Simulation summary

We ran PBE+D3(BJ) on tetragonal BiOCl (P4/nmm, No. 129) and found that its lattice constant a is 3.907 Å, its lattice constant c is 7.328 Å, its density is 7.731 g/cm³ and its mean distance to the nearest neighbour is 2.576 Å. When BiOCl (P4/nmm) is measured, a = 3.891, c = 7.369 Å (tetragonal) and the density is 7.72 g/cm³ (bismoclite).
When orthorhombic CuAlCl4 (Cmmm, No. 65) is calculated with PBE, the volume is 23 Å³ per atom. As measured, CuAlCl4 (Pna21) has a volume of 25.06 Å³/atom (293 K, diffraction).